When zinc-blende GaP (F-43m) is calculated with PBE, the volume is 20.8 Å3/atom. Experiment gives GaP (F-43m) a volume of 20.24 Å³/atom (diffraction).

When cubic thorium oxide is calculated with PBEsol+D3(BJ)-ATM (remark: without LO-TO splitting), the highest Γ-point phonon frequency is 459 1/cm. Measurements on it find a highest zone-centre phonon of 466 cm⁻¹ (by Raman spectroscopy, on a single crystal).

We ran MACE-MPA-0 (machine-learned potential) on the lanthanum aluminum scandium oxide LaAlSc2O6 (R32) and found that its G_Hill is 51.50 GPa, its modulus of elasticity (Hill average) is 137.2 GPa, its c11 is 255.9 GPa, its c12 is 137.0 GPa, its c13 is 75.71 GPa and its c33 is 177.3 GPa.

We ran HSE06@PBE on a freestanding sheet of bismuth indium selenide BiInSe3 (ε_biax = +1.6% in plane) and found that its calculated minimum direct energy gap is 1.835 eV.

When the sodium cadmium iodide Na6CdI8 (Fm-3m) is calculated with PBE+D3, the average electron effective mass is 0.43 m_e.

We ran PBE on TiOHCl (Pmm2) and found that its enthalpy of formation is -1.27 eV/atom.

When intermetallic PtNi4Zn5 (C2/m) (under uniaxial strain of -1.5% in the [100] direction) is calculated with PET-OMat-S (machine-learned potential), the volume is 12.6 Å3/atom.

We ran HSE06@PBE on the tin lead zirconium oxide SnPbZr2O6 (Pmm2) (under uniaxial strain of +1.5% in the [010] direction) and found that its calculated VBM–CBM gap is 2.46 eV.